We ran vdW-DF-cx on δ-MoN in P63mc, hexagonal (remark: doubtful: it includes the strain energy of another functional's geometry) and found that its formation energy is -0.65 eV/atom. In the lab, MoN (phase not stated) shows a formation enthalpy of -17 kcal/mol.

When orthorhombic ZnHg2PbTe4 in Pmm2, orthorhombic (+1% biaxial strain in the (001) plane, other dimensions held) is calculated with HSE, the theoretical smallest direct gap is 1.250 eV.

When a two-dimensional (2D) nanosheet of GeSe2 is calculated with GGA-PBE, the work function is 5.64 eV.

We ran LDA on hexagonal CrMoS4 in P-6m2, hexagonal (+1.2% biaxial strain in the (0001) plane) and found that its energy relative to the unstrained cell is 4.156 meV/atom and its mean in-plane stress, positive in tension is 3.409 GPa.

We ran GGA-PBE on monoclinic Al3Cu in C2/m, monoclinic (on the lattice of AgAl3) and found that its theoretical band gap is 0.00 eV.

We ran HSE03 on trigonal Al2InScN4 in P3m1, trigonal and found that its theoretical smallest direct gap is 2.486 eV.

We ran SevenNet-0+D3(BJ) (machine-learned potential) on rhombohedral ordered Sc0.8Al0.2N in R-3m, rhombohedral and found that its volume is 10.5 Å³/atom.

We ran GFN1-xTB (tight binding) on orthorhombic ordered Ga0.25Al0.75As in Pmm2, orthorhombic and found that its shear modulus (Hill average) is 28.30 GPa, its Young's modulus (Hill average) is 74.06 GPa, its Poisson's ratio (Hill average) is 0.308, its Vickers hardness (empirical estimate) is 4.273 GPa, its longitudinal speed of sound in a polycrystal is 4.931 km/s and its transverse speed of sound in a polycrystal is 2.595 km/s.

When anosovite-type Ta3N5 (-2% biaxial strain in the (001) plane) is calculated with GGA-PBEsol, the theoretical smallest direct gap is 1.417 eV.

When trigonal AlFe2Tb in P-3m1, trigonal is calculated with GGA-PBE (remark: 4f levels left out), the theoretical gap between filled and empty bands at the mesh's k-points, which can be wider than the band gap (0 if under 0.1 eV) is 0.00 eV.

We ran PET-OMAD-S (machine-learned potential) on cubic BiTe in Fm-3m, cubic (+1.5% biaxial strain in the (110) plane) and found that its volume is 32.7 Å³/atom. As measured, unstrained BiTe (Fm-3m) has a volume of 33.85 Å³/atom (diffraction).

When NbMoRu6 in P4/mmm (+3% biaxial strain in the (001) plane) is calculated with PET-OMat-S (machine-learned potential), the volume is 14.9 Å³/atom.

We ran LDA on GaSbTe3 in C2/m (remark: doubtful: it includes the strain energy of another functional's geometry) and found that its formation energy is -0.07 eV/atom.

When hexagonal Al2Co3Ru3 in P-6m2, hexagonal is calculated with revPBE, the magnetic moment is 0.55 μB/atom.

When cubic PtFe3 in Pm-3m, cubic is calculated with SevenNet-l3i5 (machine-learned potential), the volume is 13.1 Å³/atom.

We ran GGA-PBEsol on hexagonal LiCl in P63mc, hexagonal and found that its elastic constant C33 is 33.79 GPa and its elastic constant C44 is 7.93 GPa.

We ran LDA on trigonal ScInNAs in P3m1, trigonal and found that its lowest optical phonon at the zone centre (negative if imaginary) is 83.62 cm⁻¹.

When rhombohedral ordered AlP0.75Sb0.25 in R3m, rhombohedral (-1% uniaxial strain along [0001]) is calculated with GGA-PBE, the mean transverse strain is 0.208 %.

When tetragonal ordered Hf0.5Ti0.5O2 in P-4m2, tetragonal is calculated with HSE, the theoretical band gap is 3.94 eV. In experiments on Hf0.5Ti0.5O2 (orthorhombic, Pbcn), the optical gap is 3.42 eV (film, annealed, indirect allowed transition, XPS Hf:Ti 0.38:0.62, optical absorption).

We ran LDA on a sheet of FeAlO2Cl2 (remark: not the ground state) and found that its density of states within about 0.2 eV of the Fermi level is 0.738 states/eV per atom, its spin polarisation near the Fermi level is -38.68 % and its largest spin moment on one atom is 2.979 μB.

We ran CHGNet 0.3.0 (machine-learned potential) on wurtzite GaP in P63mc (+0.8% uniaxial strain along [11-20]) and found that its energy relative to the unstrained cell is 0.166 meV/atom and its uniaxial stress, positive in tension is 0.372 GPa.

When monoclinic LiKH2O2 in C2, monoclinic is calculated with PBE+D3(BJ), the volume is 12.6 Å³/atom.

We ran LDA on monoclinic SnZrS4 in P2/m, monoclinic (+2% uniaxial strain along [001], other dimensions held) and found that its lowest optical phonon at the zone centre (negative if imaginary) is 39.81 cm⁻¹.

When monoclinic LuYSi2O7 in C2, monoclinic is calculated with GGA-PBEsol, the electron effective mass is 0.48 m_e.

When rhombohedral B2O3 in R-3c, rhombohedral (+2% biaxial strain in the (0001) plane) is calculated with r²SCAN (remark: doubtful), the hole mass (harmonic mean over directions) is 1.959 m_e.

We ran AM05+U on MnFeC2O6 in R-3 and found that its largest spin moment on one atom is 4.668 μB.

When orthorhombic Mg4Cd3O7 in Imm2, orthorhombic (+1% uniaxial strain along [010], other dimensions held) is calculated with LDA, the hole mass (harmonic mean over directions) is 1.317 m_e, the energy relative to the unstrained cell is 0.774 meV/atom and the uniaxial stress, positive in tension is 1.837 GPa.

When rhombohedral CdSnSTe in R3m, rhombohedral (on the lattice of PbCdSTe) is calculated with PET-OMat-S (machine-learned potential) (remark: without LO-TO splitting), the highest zone-center phonon is 163 cm-1.

When tetragonal MoSrO4 (+3% uniaxial strain along [001]) is calculated with GGA-PBE, the volume is 15.4 Å³/atom. Experimentally, unstrained MoSrO4 (I41/a) has a volume of 14.64 Å³/atom (298 K, diffraction).

We ran GGA-PBEsol on tetragonal Al4Cu3Pt in P4/mmm, tetragonal (+1.5% biaxial strain in the (001) plane) (remark: doubtful) and found that its energy relative to the unstrained cell is 2.175 meV/atom.

We ran GGA-PBE on rhombohedral Al3FeSc2 in R-3m, rhombohedral (on the lattice of Lu2FeAl3) and found that its density of states within about 0.2 eV of the Fermi level is 0.949 states/eV per atom, its spin polarisation near the Fermi level is -23.03 % and its largest spin moment on one atom is 2.120 μB.

When hexagonal ReNb2WS8 in P-6m2, hexagonal is calculated with PBE+D3(BJ), the volume is 17.8 Å³/atom.